1. K2MnTe2 [Ibam]: r2SCAN ΔEf -1.10 eV/atom
2. Mn5Ni8Cu3Ga4 [I4mm]: r2SCAN in-plane strain for the best match to the Si(001) substrate without symmetry breaking 0.0 %, smallest commensurate supercell area on Si(001) with at most 2% strain 15 Å², epitaxial strain on Si(001) (best simple symmetry-preserving lattice match) 0.0 %, lattice mismatch strain with Si(001) at the best simple match 0.0 %
3. KFeS2 [I-4m2]: r2SCAN volume 22.5 Å3/atom; vs experiment: KFeS2 (C2/c): volume 24.80 Å³/atom (diffraction)
4. KMnCl2 [P4/mmm]: r²SCAN+U ΔEf -1.51 eV/atom
5. Sc2NBr [P63/mmc]: r2SCAN total magnetic moment per atom 0.00 μB per atom
6. NaMn2GaO4 [I-42m]: r2SCAN total magnetic moment per atom 0.00 μB per atom
7. LaCoO(BO3) [Pm]: r2SCAN total magnetic moment per atom 0.00 μB per atom
8. RaFe2AsP [I4mm]: PBE total magnetic moment per atom 0.00 μB per atom
9. Sc2Ni6B [Fm-3m]: r2SCAN (remark: the magnetic order is undecided) maximum local magnetic moment 0.15 μ_B, magnetisation μ0M 0.09 T, abs((N_↑ − N_↓)/(N_↑ + N_↓)) at EF 48 %, energy by which FM order is favored over the best competing order 3 meV per magnetic atom
10. LuZnPO [R-3m]: r2SCAN calculated band gap Eg 1.35 eV
11. zabuyelite (Li2CO3) [C2/c]: r2SCAN anodic limit vs. Li 4.02 V, reductive stability limit versus lithium metal 1.42 V, gravimetric capacity from lithium released in the initial oxidation step 725 mAh/g, theoretical Li capacity of the first reduction plateau 1451 mAh/g
12. SrZn(CO3)2 [P-421m]: HSE06 calculated min. direct gap 5.61 eV